First-principles data

Ti3WRu4 in P4/mmm, #123; AM05; electronic DOS in a window of about ±0.2 eV centered on the Fermi energy: 0.584 states/eV per atom
YZrTe in P4/nmm; DFT-HSE06; electronic DOS in a window of about ±0.2 eV centered on the Fermi energy: 0.420 states/eV per atom
VWIrAu in Pmmm, #47; DFT-r2SCAN; electronic DOS in a window of about ±0.2 eV centered on the Fermi energy: 0.625 states/eV per atom; average band velocity magnitude at EF: 4.115 10⁵ m/s; polarization-averaged intraband plasma energy: 5.201 eV; direction-averaged ρλ: 10.26 10⁻¹⁶ Ω m²
D03 Fe3Ge, +3% (110) biaxial strain; r²SCAN+rVV10; electronic DOS in a window of about ±0.2 eV centered on the Fermi energy: 0.681 states/eV per atom; average band velocity magnitude at EF: 3.889 10⁵ m/s; spin polarization near EF: -47.15 %; largest on-site spin moment: 2.713 μB [experiment: unstrained Fe3Ge (Pm-3m): ordered moment = 2.2 μB (for Fe, magnetization and Mossbauer spectroscopy)]
MnRh2Al3 in P4/mmm, #123, (110) plane strained biaxially by +3%, remaining dimensions unchanged; DFT-HSE06; electronic DOS in a window of about ±0.2 eV centered on the Fermi energy: 0.301 states/eV per atom
V2CPb in P63/mmc; PET-OMat-S (machine-learned potential); average volume per atom: 14 Å³ per atom
LuScSe2 in R3m, #160; r²SCAN+SOC; electronic DOS in a window of about ±0.2 eV centered on the Fermi energy: 0.320 states/eV per atom; average band velocity magnitude at EF: 3.060 10⁵ m/s
NiCu2 in I4/mmm, #139, in the unit cell of NiAu2; EAM (force field); lowest ω_opt(Γ) (< 0 if imaginary): 78.25 cm-1
CaTlSbCl6 in P312, #149; PET-OMAD-S (machine-learned potential); elastic stiffness coefficient c44: 7.00 GPa; Poisson's ratio (Hill): 0.348; polycrystalline P-wave velocity: 2.610 km/s; polycrystalline transverse sound velocity: 1.261 km/s; Debye temperature derived from elastic moduli: 133.5 K
chalcopyrite copper indium ditelluride, -1% uniaxial strain parallel to [100]; DFT-HSE06; average volume per atom: 31 Å³ per atom [experiment: unstrained CuInTe2 (I-42d): volume = 29.33 Å³/atom (diffraction)]
Cs2NaTaSe4 in I-42m, #121; vdW-DF3-opt1; lowest ω_opt(Γ) (< 0 if imaginary): 35.84 cm-1
RbZnAs in P4/nmm, #129; PET-MAD-S 1.6 (machine-learned potential); polycrystalline shear modulus in the Voigt-Reuss-Hill approximation: 15.89 GPa; Young's modulus (Voigt–Reuss–Hill average): 38.13 GPa; elastic stiffness coefficient c11: 58.52 GPa; elastic stiffness coefficient c12: 11.80 GPa; elastic stiffness coefficient c13: 11.53 GPa; elastic stiffness coefficient c33: 22.64 GPa
In8SnPb in C2/m; r²SCAN+SOC (remark: doubtful: it includes the strain energy of another functional's geometry); formation energy: 0.0 eV per atom
Ba2Rh in Fm-3m, #225, in the unit cell of Sr2Rh; DFT-HSE06; calculated energy band gap: 0.0 eV
stannite Cu2HgSnSe4 in I-42m, #121; PET-MAD-S 1.6+D3(BJ) (machine-learned potential); lowest ω_opt(Γ) (< 0 if imaginary): 37.11 cm-1
Ca6HfSe5S3 in Fmm2; AK13; calculated energy band gap: 3.0 eV